Calculated properties

Calculations on Al1 Cd3 O6 Sc1 in R3m, No. 160 with PBEsol yield a frequency of the lowest Γ-point optical mode (negative values denote imaginary frequencies) of 25.78 cm^-1.
Calculations on C2 N3 Ti2 W3 in P$\bar{6}$m2, No. 187 with PBEsol yield an atomic volume of 10 Å³ per atom.
Calculations on NiAs-type TiSe in P6$_3$/mmc, No. 194 (+1% (11$\bar{2}$0) biaxial strain) with r2SCAN (remark: doubtful) yield a mean Fermi speed of 2.392 10⁵ m/s.
With r2SCAN, we obtain for As4 Ta3 Y4 Zr1 in C2/m, No. 12 a volumetric mass density of 8.555 g/cc, an average distance from each atom to its closest neighbor of 2.843 Å, an a-axis length of 5.682 Å, a lattice constant b of 15.51 Å, a lattice constant c of 5.680 Å and a conventional unit cell angle β of 91.38 °.
Calculations on HfZrSb in C2/c with r2SCAN yield a near-Fermi-level density of states (DOS, window half-width ≈ 0.4 eV) of 0.604 states/eV per atom and an energy of mixing ΔE$_{mix}$ (reference states: Zr$_2$Sb and Hf$_2$Sb, both in space group I4/mmm) of 0.153 meV/atom.
With PET-OMat-S (machine-learned potential), we obtain for LiBeN in P63/mmc an atomic volume of 8 Å³ per atom. When LiBeN (P21/c) is measured, the volume is 8.58 Å³/atom (diffraction).
Calculations on Ba1 Na1 P1 in P4/nmm, No. 129 with B3PW91 yield a theoretical minimum direct band gap of 1.682 eV.
Calculations on Ni3 Ti2 in C2/m, No. 12 with r2SCAN+rVV10 yield a formation energy of -0.4 eV atom⁻¹.
With optB88-vdW, we obtain for Al1 Cu1 Mg1 S4 Zn1 in I$\bar{4}$, No. 82 an atomic volume of 20 Å³ per atom.
Calculations on RbMgTlF4 in I4mm (-2.4% biaxial strain in the (001) plane) with PBEsol yield an energy relative to the unstrained structure of 6.236 meV/atom and an avg. in-plane stress (+ = tension) of -2.703 GPa.
Calculations on Al1 F8 In2 Y1 in P$\bar{1}$, No. 2 with PET-MAD-S 1.6 (machine-learned potential) yield a formation energy of -3.4 eV atom⁻¹.
Calculations on Ba1 Ca2 Te3 in P$\bar{3}$m1, No. 164 with PBEsol yield a stiffness matrix element C13 of 27.14 GPa, a stiffness matrix element C33 of 59.25 GPa, a stiffness matrix element C44 of 29.92 GPa, a Poisson's ratio (Hill) of 0.256, a v$_L$ (polycrystal) of 3.719 km/s and a speed of sound (shear waves, polycrystal) of 2.131 km/s.